Task: estimate the HSE06 result for Zn2SnSe4 (I-42m).
Answer: net moment 0.0 μB/atom

Q: What does r2SCAN give for Sr3GaO2 (P21/m)?
A: The net moment is 0.0 μB/atom.

Q: What does r2SCAN give for triclinic Nb4Tc2O15 (P-1)?
A: The net moment is 0.0 μB/atom.

Task: estimate the r2SCAN result for cubic Th2TiWN6 (Fm-3m).
Answer: net moment 0.0 μB/atom

Task: estimate the r2SCAN result for rhombohedral ZrTi2Mn3 (R3m).
Answer: net moment 0.7 μB/atom

Q: What does r2SCAN give for orthorhombic Sm6Co2Ga (Immm) (remark: 4f moments left out)?
A: The net moment is 0.0 μB/atom.

Task: estimate the r²SCAN+U result for hexagonal MnInO3 (indium manganite) (P63cm) (remark: the magnetic order is undecided).
Answer: net moment 0.3 μB/atom

Q: What does r²SCAN+rVV10 give for trigonal InSbSiSe5 (P3m1)?
A: The net moment is 0.0 μB/atom.

Task: estimate the r2SCAN result for tetragonal ordered Sr0.4Ca0.6O (P4/nmm).
Answer: net moment 0.0 μB/atom

Q: What does r²SCAN+rVV10 give for monoclinic Ag2CdGeTe2Se2 (C2)?
A: The net moment is 0.0 μB/atom.

Task: estimate the r2SCAN result for tetragonal Mn4Cu (I4/mmm).
Answer: net moment 0.0 μB/atom

Q: What does r²SCAN+U give for orthorhombic SrMnGeO5 (Pnnm)?
A: The net moment is 0.0 μB/atom.

Q: What does r2SCAN give for trigonal EuTiCr3As5 (P3m1) (remark: the magnetic order is undecided)?
A: The net moment is 0.4 μB/atom.

Task: estimate the r²SCAN+U+rVV10 result for monoclinic SnVF4 (P21/c).
Answer: net moment 0.0 μB/atom

Task: estimate the r2SCAN result for orthorhombic BaMnO2 (Pna21).
Answer: net moment 0.0 μB/atom

Q: What does HSE06 give for tetragonal NaCaBiO4 (P4122)?
A: The net moment is 0.0 μB/atom.

Q: What does r²SCAN+U give for Sr2Ti2AsF5 (P21) (remark: the magnetic order is undecided)?
A: The net moment is 0.1 μB/atom.

Q: What does r²SCAN+U+rVV10 give for BiV3O6 (P21/c)?
A: The net moment is 0.0 μB/atom.

Q: What does r2SCAN give for tetragonal Ti5AlSb2 (I4/mcm)?
A: The net moment is 0.0 μB/atom.

Task: estimate the r²SCAN+rVV10 result for Ag2BiIO6 (C2/m).
Answer: net moment 0.0 μB/atom

Task: estimate the r²SCAN+U result for tetragonal BaNi2O3 (I41/amd).
Answer: net moment 0.0 μB/atom

Q: What does r2SCAN give for Zr2TiO6 (P212121)?
A: The net moment is 0.0 μB/atom.

Task: estimate the r²SCAN+U result for monoclinic Cu2O(SO4) (copper oxysulfate) (C2/c).
Answer: net moment 0.0 μB/atom
In the lab, CuS0.5O2.5 (alloy, C2/m) shows a saturation moment per atom of 0.0575 μB (along b, 1.5 K, neutron diffraction).

Q: What does r²SCAN+U give for orthorhombic BiCrO3 (bismuth chromite) (Ima2)?
A: The net moment is 0.0 μB/atom.
Experimentally, BiCrO3 (C2/c) has a saturation moment per atom of 0.01 μB (in a saturating field, approximate weak net moment of antiferromagnet, below 120 K).